Computed values

r2SCAN0 predicts that KGaSnSe4 (I222) has a unit-cell parameter a of 6.436 angstrom, a lattice parameter b of 8.310 angstrom and a c-axis lattice parameter of 8.295 angstrom. r2SCAN+rVV10 gives CuDyGe (P6_3mc) a unit-cell parameter a of 4.207 angstrom and a c-axis lattice parameter of 7.211 angstrom. Measurements on it find a = 4.231, c = 7.179 Å (polycrystal, 300 K, powder XRD). vdW-DF3-opt2 gives cubic cesium tin chloride (Pm-3m) a unit-cell parameter a of 5.533 angstrom. Measurements on it find a = 5.589 Å (powder XRD). r2SCAN gives zincblende magnesium sulfide a unit-cell parameter a of 5.668 angstrom. In experiments on it, a = 5.62 Å (zincblende). vdW-DF2 gives rutile-type ruthenium dioxide a unit-cell parameter a of 4.609 angstrom and a c-axis lattice parameter of 3.196 angstrom. Measurements on RuO2 (P42/mnm) find a = 4.51, c = 3.11 Å (tetragonal). PBE0 gives monoclinic aluminum molybdate a unit-cell parameter a of 15.542 angstrom, a lattice parameter b of 9.134 angstrom, a c-axis lattice parameter of 15.539 angstrom and a unit cell parameter beta of 108.79 deg. vdW-DF-cx predicts that CdK3B5O10 (P2_1/c) has a unit-cell parameter a of 7.540 angstrom, a lattice parameter b of 19.031 angstrom, a c-axis lattice parameter of 8.364 angstrom and a unit cell parameter beta of 119.81 deg. MS2 predicts that Cd2SrSb2 (P-3m1) has a unit-cell parameter a of 4.713 angstrom and a c-axis lattice parameter of 7.822 angstrom. In experiments on it, a = 4.709, c = 7.822 Å (diffraction). B3LYP gives 211 MAX phase AlNb2C a unit-cell parameter a of 3.153 angstrom and a c-axis lattice parameter of 13.846 angstrom. In experiments on it, a = 3.1, c = 13.8 Å (MAX phase). HSE06 gives ZnAs (Pbca) a unit-cell parameter a of 5.658 angstrom, a lattice parameter b of 7.293 angstrom and a c-axis lattice parameter of 7.583 angstrom. Experimentally, ZnAs (Pbca) has a = 5.661, b = 7.277, c = 7.56 Å (100 K, diffraction, on the paper's own axes). optB86b-vdW predicts that β-MnS (F-43m) has a unit-cell parameter a of 5.434 angstrom. When it is measured, a = 5.6 Å (sphalerite, 298 K). B3LYP gives magnesium tetraboride (MgB4) (Pnma) a unit-cell parameter a of 5.538 angstrom, a lattice parameter b of 4.382 angstrom and a c-axis lattice parameter of 7.357 angstrom. Measurements on it find a = 5.464, b = 4.428, c = 7.472 Å (diffraction, on the paper's own axes). BEEF-vdW gives Mn2SrAs2 (P-3m1) a unit-cell parameter a of 4.308 angstrom and a c-axis lattice parameter of 7.308 angstrom. As measured, Mn2SrAs2 (P-3m1) has a = 4.306, c = 7.315 Å (X-ray diffraction). optB88-vdW predicts that zinc-blende GaN (F-43m) has a unit-cell parameter a of 4.543 angstrom. Experiment gives it a = 4.52 Å (3C, 298 K). vdW-DF-cx predicts that chalcopyrite ZnSiP2 (I-42d) has a unit-cell parameter a of 5.370 angstrom and a c-axis lattice parameter of 10.467 angstrom. In experiments on ZnSiP2 (I-42d), a = 5.4, c = 10.44 Å. r2SCANh predicts that oldhamite (calcium sulfide) has a unit-cell parameter a of 5.696 angstrom. In the lab, it shows a = 5.694 Å (powder, X-ray diffraction).